* Mo5W3N8 (P-6m2, no. 187): r2SCAN meta-GGA density of states within about 0.4 eV of the Fermi level 0.363 states/eV per atom
* AlBN2, (11-20)-oriented film, about 7 Å thick ({110} on the underlying cubic axes), with Sc for the outermost Al: HSE03 electron affinity 1.35 eV
* Mo2C (Pbcn), (001) surface, 7.8 Å film: DFT (PBE) (remark: doubtful: it includes the strain energy of another functional's geometry) surface energy 3.30 J/m2
* Cd8SeS3Te4 (P3m1): DFT (PBEsol) calculated band gap 0.00 eV
* TiSi (Cmmm), (100) surface, 10.9 Å film: DFT (PBE) surface energy 1.59 J/m2
* W2Nb2SSe7 (P3m1, no. 156), point defect v_Nb⁰ (site 1 of 2), 48-atom cell: GFN1-xTB (tight binding) density of states within about 0.4 eV of the Fermi level 0.566 states/eV per atom
* YLaO3 (P3m1, no. 156), point defect Pb_Y, 1 in 6: vdW-DF-cx net spin moment of the cell 1 μB, largest spin moment on one atom 0.219 μB
* c-Si, point defect v_Si⁰, 32-atom cell, from the pure elements: MACE-MPA-0 (machine-learned potential) defect formation energy 2.56 eV; vs experimental value: Si (Fd-3m): vacancy formation energy = 3.6 eV (EPR)
* CrKRbCsF6 (F-43m, no. 216): MACE-MPA-0 (machine-learned potential) elastic Debye temperature 225.9 K
* InGaO3 (R3c, no. 161): r2SCAN meta-GGA volume 11.1 Å³/atom; vs experimental value: InGaO3 (P63/mmc): volume = 11.42 Å³/atom (diffraction)
* GeSiO4 (Cc, no. 9): rigid-ion Morse (force field) (remark: doubtful: it relaxed to a cell whose proportions differ from the given one's by over 8%) volume 21.0 Å³/atom
* AgNaF2 (P4/mmm, no. 123): DFT (PBEsol) volume 14.0 Å³/atom